Simulation summary

[r2SCAN+U] FeVMoO7 (R3): maximum atomic magnetic moment μ_max = 3.99 μB, volume magnetization μ0M = 0.00 T, energy of the lowest non-ferromagnetic order relative to the ferromagnetic state = -5 meV per magnetic atom [measured: FeVMoO7 (P-1): ordered moment 4 μB (for Fe, at 4 K, by neutron diffraction)]
[r2SCAN+U] Fe3CrO6 (C2): maximum atomic magnetic moment μ_max = 3.90 μB, volume magnetization μ0M = 0.21 T, energy of the lowest non-ferromagnetic order relative to the ferromagnetic state = -226 meV per magnetic atom